Simulation summary

## 6H-CdI2 (P-3m1)
SevenNet-l3i5+D3(BJ) (machine-learned potential) results
E_f: -0.86 eV per atom
observed: CdI2 (hexagonal): formation enthalpy -203.3 kJ/mol (298 K)

## Ga4Se3S (P3m1), under +1.8% shear between [11-20] and [0001]
vdW-DF results
calculated Eg: 1.03 eV

## InGaAl2O6 (R3)
DFT-PBEsol results
remark: doubtful
directional harmonic mean hole mass ⟨1/mh*⟩⁻¹: 1.918 m₀

## GeSb2Te4 (R3m), biaxially strained by -1.5% in the (0001) plane
DFT (LDA) results
calculated Eg (direct): 0.249 eV

## Al2PAs (P3m1), biaxially strained by -1% in the (0001) plane
GFN1-xTB (tight binding) results
volume: 21.2 A^3/atom

## Al4PAs2Sb (Cm)
DFT-PBEsol results
⟨d⟩ from the Al site to its 4 NNs: 2.489 Å

## ZrMoN2 (P-6m2), ε_biax = +1% in the (0001) plane, all other strains zero
vdW-DF-cx results
remark: without LO-TO splitting
top zone-centre optical mode: 587 cm^-1

## rocksalt CdS (Fm-3m)
DFT-r2SCAN results
volume: 20.4 A^3/atom
observed: CdS (F-43m): volume 24.81 Å³/atom (diffraction)

## Ba2ZrTe4 (I4/mmm), biaxially strained by -1.6% in the (001) plane
PET-OMat-S (machine-learned potential) results
volume: 38.7 A^3/atom

## CdHgSTe (P3m1), biaxially strained by -0.8% in the (0001) plane
PET-OMat-S+D3(BJ) (machine-learned potential) results
remark: without LO-TO splitting
top zone-centre optical mode: 258 cm^-1

## BaSrRu2O6 (P4/mmm), biaxially strained by -4.5% in the (001) plane
DFT-PBE results
remark: doubtful
near-EF spin polarization: 21.89 %
maximum local spin moment: 0.530 Bohr magnetons

## BN (Fmm2), +2% uniaxial strain along [010]
rev-vdW-DF2 results
remark: without LO-TO splitting
top zone-centre optical mode: 1342 cm^-1
observed: unstrained BN (hexagonal, AA' stacking, P63/mmc): highest zone-centre phonon 1366 cm⁻¹ (Raman spectroscopy)